DFT-PBEsol predicts that triclinic Al3GaS2Te4 in P1, No. 1 has a volume per atom of 28.3 Å³/atom.
DFT-r2SCAN predicts that Ca4N2ClI in P-6m2 has a volume per atom of 20.9 Å³/atom.
GFN1-xTB (tight binding) predicts that trigonal InAlPAs in P3m1, No. 156 has a volume per atom of 23.8 Å³/atom.
DFT-r2SCAN predicts that PtPd2Al in Fmmm has a volume per atom of 14.6 Å³/atom.
MACE-MPA-0 (machine-learned potential) predicts that Zr2O in P-3m1 has a volume per atom of 16.1 Å³/atom.
DFT-PBEsol predicts that monoclinic Cd6STe5 in C2/m, No. 12 has a volume per atom of 25.7 Å³/atom.
DFT-PBEsol gives hexagonal YZn3Sb3 in P6_3/mmc, No. 194 a volume per atom of 25.4 Å³/atom.
DFT-PBEsol gives rhombohedral Mg2Cu3S4Te in R3m, No. 160 a volume per atom of 20.4 Å³/atom.
BEEF-vdW gives cubic TaCo2Al in Fm-3m, No. 225 a volume per atom of 13.3 Å³/atom.
DFT-HSE06 gives monoclinic Au2SbTe in Cm, No. 8 a volume per atom of 23.8 Å³/atom.
HISS+SOC predicts that Ba2Zn3CdO6 in C2 has a volume per atom of 13.8 Å³/atom.
optB88-vdW predicts that Ru3Rh2Ag in P3m1 has a volume per atom of 14.6 Å³/atom.
DFT-PBEsol predicts that Al3BP3As in Pmm2 (+0.75% biaxial strain in the (001) plane) has a volume per atom of 18.6 Å³/atom.
DFT-r2SCAN predicts that tetragonal K2BaSrSb2 in P-4m2, No. 115 has a volume per atom of 44.7 Å³/atom.
DFT-PBEsol gives tetragonal RbTl2NbSe4 in I-42m, No. 121 a volume per atom of 31.2 Å³/atom.
DFT-PBEsol gives orthorhombic La2In3Ge in Pmm2, No. 25 a volume per atom of 26.6 Å³/atom.
PET-MAD-S 1.6 (machine-learned potential) predicts that rock-salt GaP in Fm-3m, No. 225 has a volume per atom of 16.7 Å³/atom. In experiments on GaP (F-43m), the volume is 20.24 Å³/atom (diffraction).
PET-OMAD-S (machine-learned potential) gives orthorhombic MgZnLa4N4 in Cmmm, No. 65 a volume per atom of 18.5 Å³/atom.
DFT-HSE06 predicts that tetragonal Y3Sc2Ga2N7 in I4/mmm, No. 139 has a volume per atom of 12.4 Å³/atom.
DFT-PBEsol gives tetragonal LiAgAl2S4 in I-4, No. 82 a volume per atom of 20.1 Å³/atom.
DFT-r2SCAN gives tetragonal Hf2Pt2GaSb in I-42d, No. 122 a volume per atom of 20.4 Å³/atom.
r²SCANh+SOC gives wurtzite CdTe a volume per atom of 35.1 Å³/atom. Experimentally, CdTe (F-43m) has a volume of 34.01 Å³/atom (diffraction).
DFT-HSE06 predicts that hexagonal TaZr2 in P6/mmm, No. 191 has a volume per atom of 20.9 Å³/atom.
r²SCAN-L predicts that trigonal TaWMo2N4 in P-3m1, No. 164 has a volume per atom of 10.3 Å³/atom.